Within PET-MAD-S 1.6+D3(BJ) (machine-learned potential), AlP (aluminum phosphide) (R-3m, no. 166) is found to have a modulus of rigidity (Hill average) of 39.37 GPa, an aggregate Young's modulus Y (VRH) of 102.0 GPa, a single-crystal elastic constant C11 of 140.1 GPa, a single-crystal elastic constant C12 of 51.02 GPa, a single-crystal elastic constant C13 of 44.60 GPa and a single-crystal elastic constant C33 of 190.1 GPa.
Pb10S9Se (C2/m) was studied in PET-OMAD-S (machine-learned potential), where its modulus of rigidity (Hill average) equals 24.95 GPa, its aggregate Young's modulus Y (VRH) equals 64.68 GPa, its VRH Poisson's ratio equals 0.296, its speed of sound (longitudinal, polycrystalline) equals 3.326 km/s, its transverse sound velocity vt of the polycrystalline aggregate equals 1.790 km/s and its Debye temperature derived from elastic moduli equals 200.8 K.
RuPtRh2Al8 (C2/m) was studied in PET-OMat-S (machine-learned potential), where its modulus of rigidity (Hill average) equals 63.99 GPa and its aggregate Young's modulus Y (VRH) equals 164.6 GPa.
luzonite-type Ga0.75In0.25P was studied in PET-OMAD-S (machine-learned potential), where its modulus of rigidity (Hill average) equals 38.86 GPa, its aggregate Young's modulus Y (VRH) equals 99.35 GPa, its single-crystal elastic constant C11 equals 109.2 GPa, its single-crystal elastic constant C12 equals 57.51 GPa, its single-crystal elastic constant C44 equals 51.04 GPa and its VRH Poisson's ratio equals 0.279.
Within MACE-MPA-0 (machine-learned potential), Ni2TeO6 (P42/mnm, no. 136) is found to have a modulus of rigidity (Hill average) of 65.14 GPa, an aggregate Young's modulus Y (VRH) of 166.9 GPa, a single-crystal elastic constant C11 of 168.1 GPa, a single-crystal elastic constant C12 of 88.18 GPa, a single-crystal elastic constant C13 of 95.35 GPa and a single-crystal elastic constant C33 of 283.5 GPa.
Within SevenNet-l3i5+D3(BJ) (machine-learned potential), ordered Hg0.5Zn0.5Se (P63mc, no. 186) is found to have a modulus of rigidity (Hill average) of 14.50 GPa, an aggregate Young's modulus Y (VRH) of 39.84 GPa, a single-crystal elastic constant C11 of 68.12 GPa, a single-crystal elastic constant C12 of 44.06 GPa, a single-crystal elastic constant C13 of 38.25 GPa and a single-crystal elastic constant C33 of 99.20 GPa.
Within MACE-MPA-0 (machine-learned potential), Pb2HgB2O6 (R-3m, no. 166) is found to have a modulus of rigidity (Hill average) of 9.23 GPa, an aggregate Young's modulus Y (VRH) of 26.76 GPa, a single-crystal elastic constant C11 of 136.7 GPa, a single-crystal elastic constant C12 of 124.5 GPa, a single-crystal elastic constant C13 of 51.57 GPa and a single-crystal elastic constant C33 of 106.4 GPa.
Within PBEsol, TiSi3Ge4 (P-43m, no. 215) is found to have a modulus of rigidity (Hill average) of 19.78 GPa, an aggregate Young's modulus Y (VRH) of 54.45 GPa, a single-crystal elastic constant C11 of 97.52 GPa, a single-crystal elastic constant C12 of 61.55 GPa and a single-crystal elastic constant C44 of 21.07 GPa.
Within PBEsol, anti-K2NiF4-type Ba4As2O is found to have a modulus of rigidity (Hill average) of 23.20 GPa, an aggregate Young's modulus Y (VRH) of 59.01 GPa, a single-crystal elastic constant C11 of 91.42 GPa, a single-crystal elastic constant C12 of 17.97 GPa and a single-crystal elastic constant C13 of 22.90 GPa.
K2PdF6 (Fm-3m) was studied in SevenNet-0+D3(BJ) (machine-learned potential), where its modulus of rigidity (Hill average) equals 10.26 GPa, its aggregate Young's modulus Y (VRH) equals 27.21 GPa, its single-crystal elastic constant C11 equals 36.79 GPa, its single-crystal elastic constant C12 equals 20.71 GPa, its single-crystal elastic constant C44 equals 12.08 GPa and its VRH Poisson's ratio equals 0.326.
Mg2SbBr (P-6m2, no. 187) was studied in PET-OMat-S (machine-learned potential), where its modulus of rigidity (Hill average) equals 7.80 GPa, its aggregate Young's modulus Y (VRH) equals 21.70 GPa and its VRH Poisson's ratio equals 0.391.
ordered Cd0.75Zn0.25S (P-43m, no. 215) (using the Cd3ZnSe4 cell parameters) was studied in r2SCAN, where its modulus of rigidity (Hill average) equals 21.56 GPa, its aggregate Young's modulus Y (VRH) equals 53.32 GPa, its single-crystal elastic constant C11 equals 52.79 GPa, its single-crystal elastic constant C12 equals 24.17 GPa and its single-crystal elastic constant C44 equals 28.39 GPa.
Au2CuInSb (P3m1) was studied in PET-OMAD-S (machine-learned potential), where its modulus of rigidity (Hill average) equals 10.59 GPa, its aggregate Young's modulus Y (VRH) equals 30.60 GPa, its single-crystal elastic constant C11 equals 121.5 GPa, its single-crystal elastic constant C12 equals 94.39 GPa, its single-crystal elastic constant C13 equals 67.69 GPa and its single-crystal elastic constant C33 equals 130.2 GPa.
ZrSiC2 (P63mc, no. 186) was studied in PET-OMAD-S (machine-learned potential), where its modulus of rigidity (Hill average) equals 52.68 GPa, its aggregate Young's modulus Y (VRH) equals 142.5 GPa, its single-crystal elastic constant C11 equals 271.0 GPa, its single-crystal elastic constant C12 equals 89.48 GPa, its single-crystal elastic constant C13 equals 108.5 GPa and its single-crystal elastic constant C33 equals 295.0 GPa.
Within PET-MAD-S 1.6 (machine-learned potential), ε-cobalt monosilicide is found to have a modulus of rigidity (Hill average) of 120.1 GPa, an aggregate Young's modulus Y (VRH) of 303.2 GPa, a single-crystal elastic constant C11 of 369.0 GPa, a single-crystal elastic constant C12 of 134.1 GPa, a single-crystal elastic constant C44 of 122.0 GPa and a VRH Poisson's ratio of 0.262. Experiment gives it a C11 of 345.3 GPa (single crystal, 300 K), a C12 of 131.3 GPa (single crystal, 300 K) and a C44 of 115.9 GPa (single crystal, 300 K).
Within SevenNet-0 (machine-learned potential), HfNbN2 (P-6m2) is found to have a modulus of rigidity (Hill average) of 95.69 GPa, an aggregate Young's modulus Y (VRH) of 258.8 GPa, a single-crystal elastic constant C11 of 368.4 GPa, a single-crystal elastic constant C12 of 231.2 GPa, a single-crystal elastic constant C13 of 231.3 GPa and a single-crystal elastic constant C33 of 540.9 GPa.
Within PBE, CuH (copper hydride) (P63mc, no. 186) is found to have a modulus of rigidity (Hill average) of 34.69 GPa, an aggregate Young's modulus Y (VRH) of 94.45 GPa, a single-crystal elastic constant C11 of 152.7 GPa, a single-crystal elastic constant C12 of 87.25 GPa and a single-crystal elastic constant C13 of 93.16 GPa.
Within PET-OMat-S (machine-learned potential), Ru2CoNiAl4 (R-3m, no. 166) is found to have a modulus of rigidity (Hill average) of 107.7 GPa, an aggregate Young's modulus Y (VRH) of 270.5 GPa, a single-crystal elastic constant C11 of 334.3 GPa, a single-crystal elastic constant C12 of 114.3 GPa, a single-crystal elastic constant C13 of 105.0 GPa and a single-crystal elastic constant C33 of 345.8 GPa.
half-Heusler ScNiBi was studied in MACE-MPA-0 (machine-learned potential), where its modulus of rigidity (Hill average) equals 51.20 GPa, its aggregate Young's modulus Y (VRH) equals 130.5 GPa, its single-crystal elastic constant C11 equals 167.6 GPa, its single-crystal elastic constant C12 equals 60.91 GPa, its single-crystal elastic constant C44 equals 49.82 GPa and its VRH Poisson's ratio equals 0.275.
ScSbSe2Te (R3m) was studied in PET-OMAD-S+D3(BJ) (machine-learned potential), where its modulus of rigidity (Hill average) equals 32.25 GPa, its aggregate Young's modulus Y (VRH) equals 80.10 GPa, its single-crystal elastic constant C11 equals 88.69 GPa, its single-crystal elastic constant C12 equals 24.81 GPa, its single-crystal elastic constant C13 equals 37.22 GPa and its single-crystal elastic constant C33 equals 91.31 GPa.
diamond-cubic Ge (Fd-3m) (at 1.5 GPa) was studied in PBE+rVV10L, where its modulus of rigidity (Hill average) equals 44.41 GPa, its aggregate Young's modulus Y (VRH) equals 109.6 GPa, its single-crystal elastic constant C11 equals 112.0 GPa, its single-crystal elastic constant C12 equals 46.87 GPa, its single-crystal elastic constant C44 equals 54.65 GPa and its VRH Poisson's ratio equals 0.234. When Ge (Fd-3m) at ambient pressure is measured, the shear modulus is 56.4 GPa (treated as isotropic solid), the Young's modulus is 133 GPa (polycrystal, 298 K) and the Poisson's ratio is 0.27 (298 K). When Ge (diamond, Fd-3m) at ambient pressure is measured, the C11 is 124 GPa (298 K, ultrasound), the C12 is 47.7 GPa (single crystal) and the C44 is 67 GPa (single crystal).
TiSn3S8 (R-3m, no. 166) was studied in SevenNet-l3i5 (machine-learned potential), where its modulus of rigidity (Hill average) equals 20.24 GPa, its aggregate Young's modulus Y (VRH) equals 51.49 GPa, its single-crystal elastic constant C11 equals 67.27 GPa, its single-crystal elastic constant C12 equals 23.87 GPa, its single-crystal elastic constant C13 equals 20.30 GPa and its single-crystal elastic constant C33 equals 75.71 GPa.
BAs (boron arsenide) (Fm-3m, no. 225) was studied in GFN1-xTB (tight binding), where its modulus of rigidity (Hill average) equals 82.25 GPa, its aggregate Young's modulus Y (VRH) equals 210.8 GPa, its single-crystal elastic constant C11 equals 297.6 GPa, its single-crystal elastic constant C12 equals 92.32 GPa, its single-crystal elastic constant C44 equals 70.88 GPa and its VRH Poisson's ratio equals 0.281. Measurements on BAs (cubic, F-43m) find a Young's modulus of 388 GPa (single crystal) and a Poisson's ratio of 0.22. Measurements on BAs (zincblende, F-43m) find a shear modulus of 128 GPa (single crystal, averaged).
Within PET-OMAD-S (machine-learned potential), CdSnSSe (Pmm2) is found to have a modulus of rigidity (Hill average) of 21.49 GPa, an aggregate Young's modulus Y (VRH) of 56.72 GPa, a VRH Poisson's ratio of 0.319, a speed of sound (longitudinal, polycrystalline) of 3.617 km/s, a transverse sound velocity vt of the polycrystalline aggregate of 1.863 km/s and a Debye temperature derived from elastic moduli of 218.6 K.
ordered PbS0.5Se0.5 (R-3m, no. 166) was studied in vdW-DF-cx, where its modulus of rigidity (Hill average) equals 30.44 GPa, its aggregate Young's modulus Y (VRH) equals 76.97 GPa, its single-crystal elastic constant C11 equals 93.33 GPa, its single-crystal elastic constant C12 equals 27.30 GPa and its single-crystal elastic constant C13 equals 42.55 GPa.
ZrMoCSi (R3m, no. 160) was studied in PET-MAD-S 1.6 (machine-learned potential), where its modulus of rigidity (Hill average) equals 93.43 GPa, its aggregate Young's modulus Y (VRH) equals 240.4 GPa, its single-crystal elastic constant C11 equals 291.9 GPa, its single-crystal elastic constant C12 equals 124.2 GPa, its single-crystal elastic constant C13 equals 131.3 GPa and its single-crystal elastic constant C33 equals 337.9 GPa.
Cd6ZnS7 (I-4m2, no. 119) was studied in Stillinger-Weber (force field), where its modulus of rigidity (Hill average) equals 38.15 GPa, its aggregate Young's modulus Y (VRH) equals 95.55 GPa, its single-crystal elastic constant C11 equals 124.3 GPa, its single-crystal elastic constant C12 equals 29.44 GPa, its single-crystal elastic constant C13 equals 41.15 GPa and its single-crystal elastic constant C33 equals 106.6 GPa.
Within PET-OMAD-S (machine-learned potential), TaSi4C5 (R3m, no. 160) is found to have a modulus of rigidity (Hill average) of 98.79 GPa, an aggregate Young's modulus Y (VRH) of 256.0 GPa, a single-crystal elastic constant C11 of 409.6 GPa, a single-crystal elastic constant C12 of 93.33 GPa, a single-crystal elastic constant C13 of 108.7 GPa and a single-crystal elastic constant C33 of 441.4 GPa.
Within PBEsol, 2H-gallium phosphide is found to have a modulus of rigidity (Hill average) of 52.30 GPa, an aggregate Young's modulus Y (VRH) of 130.1 GPa, a single-crystal elastic constant C11 of 161.3 GPa, a single-crystal elastic constant C12 of 53.78 GPa and a single-crystal elastic constant C13 of 35.98 GPa. In the lab, GaP (F-43m) shows a shear modulus of 56.5 GPa and a Young's modulus of 140 GPa.
Zr3Si3N8 (R-3m, no. 166) was studied in PET-MAD-S 1.6+D3(BJ) (machine-learned potential), where its modulus of rigidity (Hill average) equals 82.02 GPa, its aggregate Young's modulus Y (VRH) equals 220.6 GPa, its single-crystal elastic constant C11 equals 346.6 GPa, its single-crystal elastic constant C12 equals 193.5 GPa, its single-crystal elastic constant C13 equals 147.2 GPa and its single-crystal elastic constant C33 equals 470.1 GPa.
Within PBEsol, GaInAsSb (P3m1) is found to have a modulus of rigidity (Hill average) of 27.77 GPa, an aggregate Young's modulus Y (VRH) of 70.98 GPa, a single-crystal elastic constant C11 of 94.28 GPa, a single-crystal elastic constant C12 of 37.88 GPa, a single-crystal elastic constant C13 of 25.54 GPa and a single-crystal elastic constant C33 of 113.1 GPa.
CdZn2Se3 (P3m1) was studied in r2SCAN, where its modulus of rigidity (Hill average) equals 23.49 GPa, its aggregate Young's modulus Y (VRH) equals 62.29 GPa, its single-crystal elastic constant C11 equals 94.39 GPa, its single-crystal elastic constant C12 equals 41.44 GPa and its single-crystal elastic constant C13 equals 38.40 GPa.